Computed values

In2S3 (No. 11)
functional: HSE06
calculated band gap: 2.06 eV
measured: In2S3 (beta, tetragonal, I41/amd): band gap 2.0 eV (single crystal, optical absorption)

RbCdCl2Br (P4/mmm), +2% uniaxial strain along [001]
functional: r2SCAN
remark: doubtful
reciprocal of the direction-averaged inverse hole effective mass: 0.605 m_e

TiSSe (I212121), +1% uniaxial strain along [010]
functional: PBEsol
static k value: 12.3

stillwellite-type PbBPO5, -1.2% biaxial strain in the (10-10) plane
functional: r2SCAN
median optical transition energy: 10.38 eV
strain energy per atom: 2.695 meV per atom
average of the two in-plane principal stresses (tension taken as positive): -2.626 GPa

Cu2CdSiS3Te (No. 8)
functional: PET-MAD-S 1.6 (machine-learned potential)
minimum optical phonon frequency ω_min at the Γ point (imaginary modes negative): 51.19 1/cm

CsRbCaFeH6 (No. 156)
functional: r2SCAN
single-crystal elastic constant C33: 79.21 GPa
single-crystal elastic constant C44: 6.08 GPa
Voigt-Reuss-Hill Poisson ratio ν_VRH: 0.238
speed of sound (longitudinal, polycrystalline): 3.270 km/s
isotropic aggregate VS: 1.918 km/s
Debye characteristic temperature from elastic data: 239.2 K

PbCdSTe (R3m)
functional: LDA
conduction-band effective mass: 0.35 m_e

La4MoSbSe2 (No. 10)
functional: r2SCAN
magnetization M: 0.15 μ_B/atom

Y2HfScZn12 (No. 187)
functional: MACE-MPA-0 (machine-learned potential)
remark: without LO-TO splitting
maximum zone-center phonon frequency (no LO-TO splitting): 180 1/cm

LuCo3CuC (No. 191), +0.8% uniaxial strain along [0001]
functional: PBEsol
density of electronic states g(E) within roughly 0.4 eV on either side of the Fermi level: 0.996 states/eV per atom
strain energy per atom: 0.699 meV per atom
axial stress under uniaxial loading (tensile positive): 2.449 GPa

A15 V3Sn (No. 223)
functional: PET-OMat-S (machine-learned potential)
mean atomic volume: 15.3 Å³/atom
measured: volume 15.35 Å³/atom (diffraction)

Ta6Sn2As (P-62m)
functional: MGGAC
density of electronic states g(E) within roughly 0.2 eV on either side of the Fermi level: 0.754 states/eV per atom